Computed values

Compound  Symmetry  System  Method  Remark  Result  experiment
W2TiMoTe8  P-6m2, hexagonal  +1.5% uniaxial strain along [11-20], other dimensions held  r2SCAN+rVV10  -  electronic density of states near the Fermi level (within about 0.4 eV) 0.217 states/eV per atom; E(ε) − E(0) 2.046 meV atom⁻¹; uniaxial stress (+ tensile, − compressive) 1.690 GPa  -
K2NaInI4  P2/m, monoclinic  -0.75% uniaxial strain along [010]  DFT (r2SCAN)  -  E(ε) − E(0) 0.090 meV atom⁻¹; uniaxial stress (+ tensile, − compressive) -0.094 GPa  -
IrRuNi2Si2  P4mm, tetragonal  -  PET-OMat-S (machine-learned potential)  -  volume 12.5 Å^3/atom  -
chalcopyrite CuAlS2  I-42d  +2% uniaxial strain along [001]  mBEEF  -  volume 18.6 Å^3/atom  unstrained CuAlS2 (I-42d): volume 18.57 Å³/atom (diffraction)
Li2BaSbP  I4mm, tetragonal  -  PET-OMat-S (machine-learned potential)  -  formation energy -0.79 eV atom⁻¹  -
ZnBe4Se2Te3  I-4m2, tetragonal  -  MACE-MPA-0 (machine-learned potential)  without LO-TO splitting  ω_max(Γ) 524 1/cm  -
Zr3Ti3Ge2Si  P-62m, hexagonal  -  PET-OMat-S (machine-learned potential)  -  incompressibility 126 GPa  -
ZrHf2C2  Immm, orthorhombic  -  DFT (PBEsol)  -  polycrystalline P-wave velocity 5.704 km s⁻¹; S-wave velocity of the polycrystalline material 3.417 km s⁻¹; ΘD (elastic) 457.9 K  -
GeSi3  P-4m2  at 6 GPa  GFN1-xTB (tight binding)  -  volume 21.2 Å^3/atom  -
YAgSe2  C2/m, monoclinic  -  DFT (PBEsol)  -  calculated VBM–CBM gap 1.45 eV  -
Sc2SnSe  R-3m, rhombohedral  on the lattice of Sc2GeSe  DFT (PBEsol)  -  average nearest-neighbor distance 2.684 Å; mean distance d_avg of the 6 nearest atoms from the Sn site 2.789 Å  -
Cd4SnSe5  I4/mmm, tetragonal  +2% uniaxial strain along [110], other dimensions held  PET-MAD-S 1.6 (machine-learned potential)  without LO-TO splitting  ω_max(Γ) 164 1/cm  -